Ba1 H1 N1 [I4mm] | DFT-HSE06 | CBM effective mass: 0.45 m0
In2Al3As3P2 [R3m] | DFT-r2SCAN (remark: doubtful) | CBM effective mass: 0.35 m0
Al1 In2 Mg1 Sr2 [Cm] | MS-PBEl | atomic volume: 29.5 Å3/atom
MgSr2Al7 [P-4m2] | r2SCAN+D3(BJ)-ATM | enthalpy of formation: -0.24 eV/atom
Cu1 Ga2 La1 Zn1 [I-4m2] | HSEsol (remark: without LO-TO splitting) | highest-frequency Γ mode without LO–TO splitting: 219 1/cm
As2 Nb5 P4 Ta1 [Imm2], under biaxial strain of -1% in the (001) plane | PET-OMAD-S (machine-learned potential) | atomic volume: 15.9 Å3/atom
Ca2 F1 P1 [Pmmn] | DFT-PBEsol | atomic volume: 20.7 Å3/atom
S2 Se1 Zn3 [Immm] | DFT-PBEsol | atomic volume: 16.6 Å3/atom
Nb1 P2 [C2/m], under uniaxial strain of +3.6% in the [010] direction, other dimensions fixed | optB88-vdW | elastic strain energy: 15.08 meV/atom | longitudinal stress in uniaxial tension (+) or compression (−): 7.868 GPa
BaAuGe [P63/mmc] | DFT-HSE06 | computed VBM–CBM gap: 0.00 eV
As2 Ca1 Ni1 Ti1 [I-4m2] | SCAN (remark: doubtful: it includes the strain energy of another functional's geometry) | enthalpy of formation: -0.92 eV/atom
wurtzite CdTe [P6_3mc], ε_[0001] = +0.5%, uniaxial | DFT-r2SCAN | computed E_g^dir: 1.189 eV [observed: CdTe (P63mc): band gap 1.47 eV (film, UV-Vis absorption)]
F1 H4 P1 [P-43m] | r2SCANh | computed VBM–CBM gap: 6.50 eV
CdGeAsSb [Cc], +2% biaxial strain in the (100) plane, other dimensions held | PBE0-1/3 | elastic strain energy: 9.450 meV/atom | mean in-plane stress σ_∥ (positive = tensile): 2.598 GPa
C1 Sn7 [Pm] | DFT-r2SCAN (remark: without LO-TO splitting) | highest-frequency Γ mode without LO–TO splitting: 523 1/cm
Ga4 Lu1 Ti2 [I4/mmm], under uniaxial strain of +3.6% in the [001] direction, other dimensions fixed | DFT-PBEsol | lowest q = 0 optical phonon frequency ν_opt (minus sign if imaginary): 64.89 1/cm
Br1 Cl4 I1 Tl2 Zr1 [Cm] | DFT-r2SCAN (remark: without LO-TO splitting) | highest-frequency Γ mode without LO–TO splitting: 307 1/cm
Ca1 H6 Ir1 K1 [F-43m] | DFT (LDA) | CBM effective mass: 0.55 m0
As3 In4 N1 [Pm-3m] | DFT-HSE06 | atomic volume: 20.6 Å3/atom
ordered Sc0.5Ga0.5N [Pmmn] | revPBE0+SOC | computed VBM–CBM gap: 3.40 eV
CoNi5 [P-6m2] | DFT-PBEsol (remark: without LO-TO splitting) | highest-frequency Γ mode without LO–TO splitting: 312 1/cm
C2 Cs1 O2 [C2/m], ε_[010] = -2.4%, uniaxial | DFT-HSE06 | computed E_g^dir: 4.256 eV
Au2 Mg3 Sc3 [P-62m] | optB88-vdW | enthalpy of formation: -0.49 eV/atom
Ti4 Zn1 [I4/mmm], under biaxial strain of +1.2% in the (100) plane | MACE-MPA-0 (machine-learned potential) | atomic volume: 16.9 Å3/atom
Hf2RuCu [Fm-3m], +0.8% uniaxial strain along [110] | DFT-HSE06 (remark: without LO-TO splitting) | highest-frequency Γ mode without LO–TO splitting: 163 1/cm
C2 Si1 Zr1 [P3m1], under biaxial strain of -1.2% in the (0001) plane | PET-OMAD-S (machine-learned potential) | elastic strain energy: 3.014 meV/atom | mean in-plane stress σ_∥ (positive = tensile): -3.155 GPa
BaLaPd2As2 [P-3m1] | DFT-PBEsol | DOS within ~0.2 eV of E_F: 0.291 states/eV per atom | intraband plasma frequency ω_p (isotropic average): 3.341 eV | unscreened plasma energy in the basal plane: 4.066 eV | product of resistivity and electron mean free path, averaged over directions: 27.54 10⁻¹⁶ Ω m² | ρ_0λ within the basal plane: 18.61 10⁻¹⁶ Ω m²
Mo1 S4 Ti1 [Pm] | HSE06+D3(BJ) | DOS within ~0.4 eV of E_F: 0.304 states/eV per atom
TiPd3 [I4/mmm] | LAK | DOS within ~0.4 eV of E_F: 0.558 states/eV per atom
Ca2La2O2S3 [C2/m] | HISS | computed E_g^dir: 3.796 eV
Heusler MnIr2Ga | HSE12 | net spin moment: 1.10 μB per atom
O2 Pb1 [I4/m], under uniaxial strain of -4.5% in the [110] direction, other dimensions fixed | DFT-HSE06 | mean nearest-neighbor separation: 2.127 Å | d_min(Pb–first shell): 2.104 Å | first-shell Pb bond distance (max.): 2.186 Å